Simulation summary

| Crystal | Space group | Case | Functional | Remark | Result | measured |
|---|---|---|---|---|---|---|
| rhombohedral ScBi2FeO6 | R3 | +1% biaxial strain in the (0001) plane | PBE0 | - | calculated VBM–CBM gap 4.11 eV | - |
| Ni3Co3Al2 | P-6m2 | - | DFT (LDA) | - | mean atomic volume 10.6 Å³ per atom | - |
| Pb3Si3N8 | P-6 | - | PET-OMAD-S (machine-learned potential) | - | min. optical phonon freq. at Γ (imag. as negative) -139.0 cm-1 | - |
| orthorhombic Au3Ag2In2Sn2 | Imm2 | -2.25% biaxial strain in the (100) plane | PW91 | - | average DOS within approximately ±0.2 eV of the Fermi level 0.361 states/eV per atom | - |
| AlWRu | I4mm | at 16 GPa | PBE+rVV10L | - | calculated VBM–CBM gap 0.00 eV | - |
| hexagonal SrPtAs | P63/mmc | -2.4% uniaxial strain along [1-100] | PET-OMat-S (machine-learned potential) | without LO-TO splitting | highest Γ-point phonon frequency 210 cm-1 | - |
| rhombohedral EuPbTe2 | R-3m | +0.8% uniaxial strain along [0001] | DFT-PBE | - | magnetic moment 1.75 μB/atom | - |
| orthorhombic boron nitride (BN) | Fmm2 | - | GW (G0W0 from PBE) | - | calculated minimum vertical band gap 6.226 eV | BN (hexagonal (layered), P63/mmc): smallest direct gap = 6.42 eV (film, 300 K, photocurrent excitation spectroscopy) |